Calculated properties

Task: estimate the rev-vdW-DF2 result for AgAuBr4 (space group C2/c).
Answer: volume per atom 27.7 Å³ per atom

Task: estimate the r2SCAN+rVV10 result for La2PHBr2 (space group P3m1, No. 156) (nonmagnetic calculation).
Answer: volume per atom 26.4 Å³ per atom

Q: What does r2SCAN give for MoMg2Dy3S8 (space group P-43m, No. 215)?
A: The volume per atom is 23.0 Å³ per atom.

Q: What does r2SCAN give for ZrPdAuIn (space group F-43m)?
A: The volume per atom is 18.6 Å³ per atom.

Task: estimate the r2SCAN+rVV10 result for SnAg2Cs3As3 (space group P-62m, No. 189).
Answer: volume per atom 33.0 Å³ per atom

Task: estimate the r2SCAN result for Be6B2C3 (space group P-3m1, No. 164).
Answer: volume per atom 6.7 Å³ per atom

Q: What does r2SCAN+rVV10 give for Ba2BeBiN (space group Cmcm)?
A: The volume per atom is 31.8 Å³ per atom.

Task: estimate the r2SCAN result for OsLiF6 (space group R-3, No. 148).
Answer: volume per atom 12.5 Å³ per atom

Task: estimate the r2SCAN+rVV10 result for vacancy-ordered double perovskite TiCs2Br6.
Answer: volume per atom 33.3 Å³ per atom

Q: What does r2SCAN+rVV10 give for RuSb2Te (space group P-1, No. 2)?
A: The volume per atom is 25.1 Å³ per atom.

Q: What does r2SCAN give for Gd4C2H2Se (space group R-3m, No. 166)?
A: The volume per atom is 17.4 Å³ per atom.

Q: What does r2SCAN give for Bi2O2Te (space group I4/mmm, No. 139)?
A: The volume per atom is 20.4 Å³ per atom.

Task: estimate the LDA result for Tl3Mg3Gd2 (space group Cmmm, No. 65).
Answer: volume per atom 23.6 Å³ per atom

Task: estimate the r2SCAN result for ZnNi9Ta2 (space group P-3m1, No. 164).
Answer: volume per atom 11.7 Å³ per atom

Q: What does r2SCAN+D4 give for hexagonal Ge2Sb2Te5?
A: The volume per atom is 30.1 Å³ per atom.

Q: What does r2SCAN give for KAlS2O8 (space group P-3m1, No. 164)?
A: The volume per atom is 13.5 Å³ per atom.
In experiments on KAlS2O8 (P321), the volume is 12.72 Å³/atom (diffraction).

Q: What does r2SCAN+U give for Fe5O8 (space group C2/m, No. 12)?
A: The volume per atom is 10.9 Å³ per atom.

Task: estimate the r2SCAN+rVV10 result for InTlSb2O8 (space group C2, No. 5).
Answer: volume per atom 12.5 Å³ per atom

Q: What does r2SCANh give for La3AcN2Te3 (space group Cm)?
A: The volume per atom is 28.9 Å³ per atom.

Task: estimate the PBEsol result for A15 IrTi3.
Answer: volume per atom 15.2 Å³ per atom
In experiments on it, the volume is 15.71 Å³/atom (diffraction).

Task: estimate the r2SCAN result for TiAlKO4 (space group I-4, No. 82).
Answer: volume per atom 17.4 Å³ per atom

Task: estimate the r2SCAN result for Be3Fe (space group P4/mmm, No. 123).
Answer: volume per atom 8.4 Å³ per atom

Task: estimate the HSE06 result for Zn3YP3 (space group P63/mmc, No. 194).
Answer: volume per atom 19.6 Å³ per atom

Task: estimate the PBE result for Ti2UO6 (space group C2/m, No. 12).
Answer: volume per atom 12.6 Å³ per atom
When it is measured, the volume is 12.45 Å³/atom (diffraction).